First-principles data

## monoclinic PtSnS$_{2}$Se in C2/m, No. 12
r²SCAN+rVV10 results
volume: 25 Å³ per atom

## trigonal AuCuCoSn in P3m1, No. 156, at p = 10 GPa
hybrid DFT (HSE06) results
volume: 16 Å³ per atom

## orthorhombic La$_{2}$MnCoSi$_{6}$ in Amm2, No. 38
DFT (PBEsol) results
volume: 17 Å³ per atom

## trigonal MgCdZnS$_{3}$ in P3m1, No. 156
DFT (r2SCAN) results
volume: 22 Å³ per atom

## orthorhombic ordered HfSi$_{0.75}$Ge$_{0.25}$ in Pmm2, No. 25
optB88-vdW results
volume: 20 Å³ per atom

## beta-tungsten diphosphide
PET-OMAD-S (machine-learned potential) results
volume: 15 Å³ per atom
experimental value: volume 14.64 Å³/atom (diffraction)

## rhombohedral Ca$_{2}$LaNbO$_{6}$ in R3, No. 146, at p = 4 GPa
optB88-vdW results
volume: 14 Å³ per atom

## WTiC2 in P31m
MS0 results
volume: 11 Å³ per atom

## tetragonal PtRh$_{4}$Ti$_{5}$ in P4/mmm, No. 123
r²SCAN+rVV10 results
volume: 15 Å³ per atom

## trigonal TiSnPtSe$_{6}$ in P312, No. 149
optB88-vdW results
volume: 25 Å³ per atom

## rhombohedral Ta$_{4}$W in R$\bar{3}$m, No. 166
PET-OMat-S (machine-learned potential) results
volume: 18 Å³ per atom

## HfSe2 in Pnma
PET-MAD-S 1.6+D3(BJ) (machine-learned potential) results
volume: 20 Å³ per atom